First-principles data

- cubic RhPt intermetallic (space group Pm-3m): r2SCAN average volume per atom 14.8 Å³/atom
- orthorhombic Au4AgSn3 intermetallic (space group Pmm2): r2SCAN average volume per atom 22.2 Å³/atom
- RuNi3Si2 (space group P4mm): PBEsol average volume per atom 11.5 Å³/atom
- cubic cesium potassium gold chloride (CsK3AuCl3) (space group Pm-3m), -3% biaxial strain in the (111) plane: LDA average volume per atom 31.9 Å³/atom
- orthorhombic GaTeS (space group Cmcm), at 4.5 GPa: HSE06 average volume per atom 21.6 Å³/atom
- monoclinic Ti2Al5 intermetallic (space group C2/m): EAM (force field) (remark: doubtful: it relaxed to a cell whose proportions differ from the given one's by over 8%) average volume per atom 17.2 Å³/atom
- hexagonal AuAl intermetallic (space group P-6m2): HSE06 average volume per atom 18.6 Å³/atom
- CsCuSe (space group Cmcm), -1.2% uniaxial strain along [100]: LDA average volume per atom 33.4 Å³/atom
- cubic boron phosphide: GFN1-xTB (tight binding) average volume per atom 12.0 Å³/atom; vs experiment: volume = 11.68 Å³/atom (diffraction)
- orthorhombic silver dicyanamide (space group Cmcm): MACE-MPA-0+D3(BJ) (machine-learned potential) (remark: doubtful: it relaxed to a cell whose proportions differ from the given one's by over 8%) average volume per atom 15.3 Å³/atom; vs experiment: AgC2N3 (Pnma): volume = 14.53 Å³/atom (diffraction)
- tetragonal scandium platinum silicide (ScPt5Si) (space group P4/mmm): SOGGA average volume per atom 15.3 Å³/atom
- cubic silver telluride (Ag3Te) (space group Pm-3m): HSE06 average volume per atom 20.2 Å³/atom